Simulation summary

With PET-MAD-S 1.6 (machine-learned potential), we obtain for HfZrN2 [P-6m2] (remark: without LO-TO splitting) an ω_max(Γ) of 646 cm-1. With DFT-PBEsol, we obtain for rock-salt LiCl [Fm-3m] (remark: without LO-TO splitting) an ω_max(Γ) of 210 cm-1. In experiments on LiCl (Fm-3m), the highest zone-centre phonon is 201 cm⁻¹ (film, far-infrared transmission). With DFT-PBEsol, we obtain for LiCu2Si [Fm-3m] (remark: without LO-TO splitting) an ω_max(Γ) of 447 cm-1. Calculations on RbTlO2 [R-3m] with DFT-PBEsol (remark: without LO-TO splitting) yield an ω_max(Γ) of 412 cm-1.